formula; symmetry; case; theory; result; experiment
AlB2-type TiB2; -; -; PBE; V/N 8.6 A^3/atom; volume 8.59 Å³/atom (diffraction)
Li2CN2; I4/mmm; +2% uniaxial deformation along [001]; PBE; "mh* (harmonic average over directions) 1.173 mₑ; energy relative to the unstrained structure 1.425 meV per atom; axial stress under uniaxial loading (tensile positive) 1.987 GPa"; -